{"compound": "SiSn(101̄0) surface", "space_group": "P6₃mc, No. 186", "system": "d_slab = 11.0 Å, hydrogen termination", "method": "HSE06@PBE", "calculated Eg (direct) [eV]": 1.347}
{"compound": "NiCu(100) surface", "space_group": "C2/m, No. 12", "system": "16.2 Å thick film", "method": "DFT (PBEsol)", "remark": "doubtful", "net spin moment [μB per atom]": 0.09}
{"compound": "Ag₂HgSiTe₄(100) surface", "space_group": "I4̄2m, No. 121", "system": "12.6 Å thick film", "method": "HSEsol", "calculated Eg (direct) [eV]": 1.515}
{"compound": "ZrSeTe", "space_group": "P3̄m1, No. 164", "method": "DFT-LDA", "volume per atom [A^3/atom]": 26.3}
{"compound": "YSc2InAlN5", "space_group": "Imm2", "method": "DFT (r2SCAN)", "ρ_calc [g/cm^3]": 5.505, "average distance from each atom to its closest neighbor [Å]": 2.203, "a [Å]": 3.180, "lattice parameter b [Å]": 4.615, "cell parameter along the c axis [Å]": 16.06, "mean interatomic distance between scandium and its 6 nearest neighbouring atoms [Å]": 2.253}
{"compound": "wurtzite GaP(101̄0) surface", "system": "9.9 Å thick film", "method": "HSE06@PBE", "calculated band-gap energy [eV]": 2.10, "expt.": "GaP (wurtzite, P63mc): band gap 2.13 eV (nanostructure, 4 K)"}
{"compound": "BN", "space_group": "Fmm2, No. 42", "method": "MACE-MPA-0 (machine-learned potential)", "remark": "doubtful: it includes the strain energy of another functional's geometry", "heat of formation [eV/atom]": -1.33, "expt.": "BN (phase not stated): formation enthalpy -60.7 kcal/mol, or -1.32 eV/atom (powder, 298 K, combustion calorimetry)"}
{"compound": "BaSrZn₂O₂S₂(010) surface", "space_group": "Amm2, No. 38", "system": "5.8 Å thick film", "method": "HSEsol", "calculated band-gap energy [eV]": 3.17}
{"compound": "rock-salt ScN", "space_group": "Fm-3m", "system": "(110) surface, 16.0 Å film", "method": "hybrid DFT (HSE06)", "electron affinity [eV]": 2.79}
{"compound": "Pd(111) surface", "system": "4.5 Å thick film", "method": "DFT (PBEsol)", "surface energy per unit area [J/m2]": 1.68, "expt.": "Pd (fcc, Fm-3m): mean surface energy 2.1 J/m²"}
{"compound": "Ag(112̄0) surface", "space_group": "R3̄m, No. 166", "system": "5.7 Å thick film", "method": "LDA (VWN)", "electronic DOS in a window of about ±0.2 eV centered on the Fermi energy [states/eV per atom]": 0.370}
{"compound": "Ga₃P₂As(010) surface", "space_group": "Imm2, No. 44", "system": "17.5 Å thick film", "method": "DFT (PBEsol)", "surface energy per unit area [J/m2]": 0.88}
{"compound": "ScTaC₂(112̄0) surface", "space_group": "R3̄m, No. 166", "system": "6.3 Å thick film", "method": "DFT (PBEsol)", "surface energy per unit area [J/m2]": 3.30}
{"compound": "Sn₃Ge₂SiN₈", "space_group": "Pm, No. 6", "system": "neutral Sn monovacancy (site 1 of 3), 28 atoms/cell", "method": "DFT-LDA", "total spin magnetic moment of the cell [μ_B]": 4, "max. atomic spin moment ms [μ_B]": 0.911}
{"compound": "LaScSi₂O₇", "space_group": "C2, No. 5", "system": "neutral native La interstitial, 33 atoms/cell", "method": "DFT (PBEsol)", "calculated max. energy gap near EF [eV]": 3.797, "calculated HOMO-LUMO gap [eV]": 0.028}
{"compound": "zincblende CdO(110) surface", "system": "7.2 Å thick film", "method": "DFT (r2SCAN)", "electron affinity [eV]": 5.02}